DFT results

Formula & Symmetry & System & experimental value & Method & Remark & Result \\
\hline
Sm2TmSi2 & P4/mbm & C_i & - & r²SCAN & 4f moments left out & binding energy of an extra carbon atom to the host lattice 0.71 eV; volume change on inserting one C atom 7.2 Å³; change in total magnetic moment of the cell on adding one C atom -0.74 μ_B \\
MgHg2CdTe4 & I-42m & - & - & the study of doping limits (r2SCAN+rVV10, against HSE06's band edges) & - & depth of the n-type pinning level below the bottom of the conduction band -0.08 eV; p-type doping limit above the VBM 0.04 eV \\
Ag2ZnSiO4 & Pc & - & - & derived from HSE06, and from the study of doping limits (r2SCAN+rVV10, against HSE06's band edges) & - & energy difference between the n-type and p-type doping limits 1.36 eV \\
kotoite (trimagnesium diborate) & - & - & - & r²SCAN & - & minimum anti-site pair energy 4.59 eV \\
Y2ZrPd3Al3 & Amm2 & (122) surface & - & r2SCAN+rVV10 & - & surface energy per unit area 1.66 J m⁻² \\
Ag6SnO4(SO4) & I41/amd & - & - & r²SCAN & - & ΔE_f -0.77 eV atom⁻¹ \\
Er2Ni3In5 & Cmc21 & - & - & r²SCAN & - & calculated density 9.28 g cm⁻³; formation energy ΔE_cp relative to the most competing phases 31 meV/atom; DOS(E_F) 0.51 per eV per atom \\
SmBi2O4Cl & P4/mmm & - & - & r²SCAN & - & degree of elongation of the equilibrium particle shape 1; flatness of the Wulff polyhedron 1.95; average surface energy of the equilibrium crystal shape 0.55 J m⁻²; ΔE_f (5 nm particle) -2.120 eV atom⁻¹; sphericity of the Wulff shape 0.85 \\
lakargiite (calcium zirconium trioxide) & - & - & - & HSE & - & calculated minimum direct band gap 5.66 eV; calculated band gap in the presence of spin-orbit coupling 5.65 eV \\
Ca3Bi2Sb & P63/mcm & - & - & r2SCAN+rVV10 & - & mean atomic volume 33.5 Å3/atom \\
MgW2O6 & Pmn21 & (001) surface plane & - & r2SCAN+U+rVV10 & - & surface energy per unit area 1.25 J m⁻² \\
Tl2Cu2SnTe4 & Fmm2 & - & - & HSE & - & calculated E_g 0.79 eV \\
Ir2Pt & P-3m1 & (01-12) surface plane & - & r²SCAN & - & surface energy per unit area 2.40 J m⁻² \\
TiVSiC & P-3m1 & (10-10) surface plane & - & BEEF-vdW, on RPBE's structures & - & H adsorption energy (BEEF-vdW) 0.05 eV; ΔE_OH* (BEEF-vdW) -1.00 eV; ΔE_H* − ΔE_OH* (BEEF-vdW) 1.05 eV \\
zinc orthosilicate phase III & - & - & Zn2SiO4 (R-3): volume 12.42 Å³/atom (diffraction) & r2SCAN+rVV10 & - & mean atomic volume 12.2 Å3/atom \\
praseodymium vanadate & P21/c & - & - & r²SCAN & - & mean atomic volume 13.6 Å3/atom \\
Bi3Se2S2 & C2/m & - & - & r2SCAN+rVV10 & metallic, and in good metals electrons carry most of the heat & Debye average elastic wave velocity (v_m) 1.12 km/s; highest acoustic velocity v_max over all propagation directions 3.35 km/s; speed of the slowest acoustic mode in its slowest direction 0.65 km/s; characteristic acoustic impedance of the polycrystalline material 18.1 MRayl; minimum lattice thermal conductivity at 300 K (Cahill model) 0.27 W/m-K \\
ZnInSiAs3 & Cm & - & - & r2SCAN+rVV10 & - & calculated density 5.12 g cm⁻³; formation energy ΔE_cp relative to the most competing phases 34 meV/atom; E_coh 3.32 eV atom⁻¹ \\
GdBiCr2O8 & I-4m2 & - & - & r2SCAN+rVV10 & - & shear modulus G 39 GPa; Young's modulus E 107 GPa \\
IrB & P-6m2 & - & - & GGA-PBEsol & - & magnetization M 0.00 μ_B/atom \\
HfTaSe4 & C2/m & - & - & r2SCAN+rVV10 & - & ΔE_f -1.20 eV atom⁻¹ \\
CoNi6Cu & R-3m & - & - & r²SCAN & the magnetic order is undecided & magnetization M 0.75 μ_B/atom \\
C3S & P63mc & neutral V_Si, Si-rich & - & r²SCAN & - & E_form 13.95 eV \\
Ca2Pt3Sn5 & Pnma & (102) surface & - & r²SCAN & - & surface energy per unit area 0.81 J m⁻² \\
LaPt5Ge2 & Immm & - & - & r²SCAN & - & mean atomic volume 17.8 Å3/atom \\
tetraindium triselenide & Pnnm & - & band gap 0.64 eV (orthorhombic, direct) & evGW0 from r2SCAN & - & evGW0 direct band gap 0.82 eV \\
La2Pt2Bi & P4/mbm & - & - & r²SCAN & - & calculated density 11.41 g cm⁻³; E_coh 5.49 eV atom⁻¹; DOS(E_F) 0.51 per eV per atom \\
TaFe2B2 & P4/mbm & - & - & r²SCAN & - & maximum magnetic moment on an individual atom 2.12 μ_B; magnetization 0.00 T; absolute DOS spin polarization at E_F 0.00 %; energetic preference for ferromagnetism over the lowest-lying alternative ordering -39 meV per magnetic atom \\
Ag2MgSiO4 & Pc & neutral V_O & - & HSE & - & change in total supercell magnetisation on introducing a vacancy 0.00 μ_B \\
ZnWO4 & P2/c & - & - & HSE06+D3 & - & magnetization M 0.00 μ_B/atom \\
BaRhF5 & C2/c & - & - & r²SCAN & - & magnetization M 0.00 μ_B/atom \\
PbGa2O5 & Cmcm & - & - & r²SCAN & - & bulk modulus B_0 154 GPa \\